Calculated properties

At the DFT (LDA) level, C40 titanium disilicide (+2% equibiaxial strain in (10$\bar{1}$0)) shows a V/N of 14.0 Å³/atom. Measurements on unstrained TiSi2 (Fddd) find a volume of 14.14 Å³/atom (diffraction).
According to rev-vdW-DF2, Sn2PtS3Se3 (space group P3m1) (+1.6% biaxial strain in the (0001) plane) has a total energy per atom referenced to zero strain of 4.593 meV per atom and an average in-plane stress (tensile positive) of 1.970 GPa.
According to PET-OMat-S (machine-learned potential), CaIr$_2$Sn$_7$ (space group I4/mmm) has a formation energy from the elements of -0.32 eV atom⁻¹.
According to PET-OMat-S (machine-learned potential), Cr$_2$Cu$_5$Ni (space group I4/mmm) has a minimum optical phonon frequency ω$_{min}$ at the Γ point (imaginary modes negative) of 78.66 cm⁻¹.